Simulation summary

lithium metathiogermanate in C2/m, No. 12
functional: r2SCAN meta-GGA
incompressibility: 36 GPa

ThSiTe in I4/mmm, No. 139
functional: r2SCAN meta-GGA
incompressibility: 76 GPa

K2NiF5 in P4/mmm
functional: r2SCAN+U
incompressibility: 30 GPa

Na$_3$Ti$_2$Si$_2$O$_{12}$P in Cc, No. 9
functional: r2SCAN meta-GGA
incompressibility: 109 GPa

ThO2 in Fm-3m
functional: r2SCAN meta-GGA
incompressibility: 200 GPa
expt.: bulk modulus 193 GPa (single crystal, 298 K, from ultrasonic single-crystal constants)

Yb2OF2 in P-3m1
functional: r2SCAN meta-GGA
incompressibility: 96 GPa

AlFe$_4$B$_4$ in Immm, No. 71
functional: r2SCAN meta-GGA
incompressibility: 232 GPa

MoLuC$_2$ in Pnma, No. 62
functional: r2SCAN meta-GGA
incompressibility: 214 GPa

AuCs$_3$Te$_2$ in R$\bar{3}$c, No. 167
functional: r2SCAN+rVV10
incompressibility: 13 GPa

Sn$_2$ScCsO$_6$ in Immm, No. 71
functional: r2SCAN+rVV10
incompressibility: 66 GPa

beta-GaNi
functional: r2SCAN meta-GGA
incompressibility: 178 GPa

PdLaSi$_3$ in I4mm, No. 107
functional: r2SCAN meta-GGA
incompressibility: 112 GPa